## VMn$_{2}$Ge (space group Fm$\bar{3}$m)
r2SCAN meta-GGA results
E$_{f}$: -0.25 eV/atom

## GeSi$_{7}$ (space group P$\bar{4}$3m)
r2SCAN+rVV10 results
E$_{f}$: 0.00 eV/atom

## Sb$_{2}$O$_{5}$ (space group C2/c)
r2SCAN+rVV10 results
E$_{f}$: -1.49 eV/atom
measured: formation enthalpy = -971.9 kJ/mol (298 K)

## SnIn$_{2}$Se (space group I$\bar{4}$2d)
HSE06 hybrid DFT results
E$_{f}$: -0.27 eV/atom

## cubic Mg$_{2}$Si
r2SCAN0 results
E$_{f}$: -0.22 eV/atom
measured: formation enthalpy = -67 kJ/mol

## Zr$_{5}$HfN$_{4}$ (space group R$\bar{3}$m)
r2SCAN meta-GGA results
E$_{f}$: -1.59 eV/atom

## BiHgRb (space group P6$_{3}$/mmc)
r2SCAN+rVV10 results
E$_{f}$: -0.38 eV/atom

## In$_{2}$BaP$_{2}$ (space group P6$_{3}$/mmc)
r2SCAN+rVV10 results
E$_{f}$: -0.76 eV/atom